formula	symmetry	case	theory	remark	result	observed
orthorhombic Zn<sub>3</sub>Pd<sub>2</sub>NiSc<sub>6</sub>	Cmmm	-	hybrid DFT (HSE06)	-	longitudinal acoustic velocity (polycrystalline average) 5.356 km/s; isotropic aggregate V<sub>S</sub> 3.015 km/s; elastic Debye temperature θ<sub>D</sub> 380.5 K	-
tetragonal Ni<sub>2</sub>LaGe<sub>2</sub>	I4/mmm	-	hybrid DFT (HSE06)	-	N(E) within ~0.2 eV of E<sub>F</sub> 0.561 states/eV per atom	-
orthorhombic VTiB<sub>4</sub>	Immm	-	PET-OMat-S (machine-learned potential)	-	formation energy per atom -0.89 eV atom⁻¹	-
monoclinic In<sub>2</sub>NiAgAu<sub>2</sub>	C2	(010)-plane biaxial strain: +3%	DFT (r2SCAN)	-	lattice parameter a 9.258 Å; lattice parameter b 5.096 Å; lattice constant c 5.481 Å; calculated density 11.77 g/cm^3; mean nearest-neighbor separation 2.659 Å; shortest center-to-vertex distance in the Au coordination polyhedron 2.616 Å	-
tetragonal CuZr<sub>2</sub>Sb<sub>3</sub>	P-4m2	-	DFT (r2SCAN)	-	calculated density 7.628 g/cm^3; mean nearest-neighbor separation 2.889 Å; lattice parameter a 3.926 Å; lattice constant c 8.632 Å; average Cu-site bond length (8 nearest neighbors) 2.890 Å	a = 3.94 Å (powder X-ray diffraction)
rhombohedral MgGeN<sub>2</sub>	R-3m	-	PET-OMat-S+D3(BJ) (machine-learned potential)	-	formation energy per atom -0.56 eV atom⁻¹	-
orthorhombic ordered Rh<sub>3</sub>As<sub>0.5</sub>P<sub>1.5</sub>	Fmm2	-	vdW-DF-cx	doubtful: it includes the strain energy of another functional's geometry	formation energy per atom -0.58 eV atom⁻¹	-
trigonal Al<sub>3</sub>NiRu<sub>2</sub>	P-3m1	under 7.5 GPa	optB88-vdW	-	minimum optical phonon frequency ω<sub>min</sub> at the Γ point (imaginary modes negative) 189.7 1/cm	-
orthorhombic PdMnFe<sub>6</sub>B<sub>4</sub>	Amm2	-	PBEsol+DMFT	-	largest screened d-shell local moment in the paramagnetic phase 1.457 Bohr magnetons; largest unscreened (instantaneous) d-shell local moment 2.265 Bohr magnetons; quasiparticle mass renormalization 2.767	-
Hf5Cd	P4/mmm	+2% uniaxial strain along [100]	TM	-	N(E) within ~0.2 eV of E<sub>F</sub> 1.164 states/eV per atom; strain energy 3.092 meV atom⁻¹; stress along the uniaxial loading direction (positive for tension) 2.230 GPa	-
rhombohedral Bi<sub>2</sub>Cu<sub>4</sub>Ca	R-3m	-	optB88-vdW	-	N(E) within ~0.2 eV of E<sub>F</sub> 0.313 states/eV per atom	-
SiSeH2	Cm	-	DSH	-	calculated lowest direct band-gap energy E<sub>dir</sub> 3.516 eV	-
tetragonal MnAuRhTa	I-4m2	-	optB88-vdW	doubtful: it includes the strain energy of another functional's geometry	formation energy per atom -0.21 eV atom⁻¹	-
tetragonal Zr<sub>2</sub>N<sub>2</sub>O	I4/mmm	-	SevenNet-l3i5 (machine-learned potential)	-	Hill shear modulus 31.87 GPa; Hill-averaged Young's modulus 88.97 GPa; elastic stiffness coefficient c<sub>11</sub> 162.6 GPa; elastic stiffness coefficient c<sub>12</sub> 121.5 GPa; elastic stiffness coefficient c<sub>13</sub> 124.1 GPa; elastic stiffness coefficient c<sub>33</sub> 236.2 GPa	-
rhombohedral AlAgRu4Mo2	R-3m, #166	uniaxial strain ∥ [0001]: -3.6%	DFT (r2SCAN)	-	mean lateral strain ε<sub>lat</sub> 1.111 %	-
Ca2ZnAl3	R-3m	-	MACE-MPA-0 (machine-learned potential)	-	Hill shear modulus 38.91 GPa; Hill-averaged Young's modulus 94.47 GPa; elastic stiffness coefficient c<sub>11</sub> 113.0 GPa; elastic stiffness coefficient c<sub>12</sub> 30.90 GPa; elastic stiffness coefficient c<sub>13</sub> 25.43 GPa; elastic stiffness coefficient c<sub>33</sub> 106.4 GPa	-
Sn3GeS2Se6	P3m1	+0.8% biaxial strain in the (0001) plane	DFT-LDA	doubtful: the gap is so narrow that the bands may be crossed or inverted	calculated E<sub>g</sub> 0.08 eV	-
orthorhombic In<sub>5</sub>P<sub>2</sub>As<sub>2</sub>Sb	Imm2	-	B3LYP	-	calculated E<sub>g</sub> 0.63 eV	-
monoclinic Re<sub>2</sub>WS<sub>2</sub>Se<sub>4</sub>	Cm	-	r²SCAN+D3(BJ)	-	calculated density 8.770 g/cm^3; mean nearest-neighbor separation 2.436 Å; lattice parameter a 16.04 Å; lattice parameter b 3.154 Å; lattice constant c 7.509 Å; β (conventional cell) 111.1 degrees	-
rhombohedral TiSi<sub>5</sub>C<sub>6</sub>	R3	-	DFT (r2SCAN)	-	formation energy per atom -0.29 eV atom⁻¹	-
triclinic Ba<sub>2</sub>B<sub>2</sub>S<sub>5</sub>	P1	-	DFT (r2SCAN)	-	formation energy per atom -1.43 eV atom⁻¹	-
Cs2RbCdF6	C2/m	-	hybrid DFT (HSE06)	-	atomic volume 21.9 Å3/atom	-
rhombohedral ThLiNSe	R-3m	-	DFT (PBEsol)	-	static relative permittivity 16.5	-
tetragonal ScTe	P4/nmm	-	optB88-vdW	-	N(E) within ~0.2 eV of E<sub>F</sub> 0.681 states/eV per atom; Fermi-surface average of v<sub>F</sub> 3.706 10⁵ m/s	-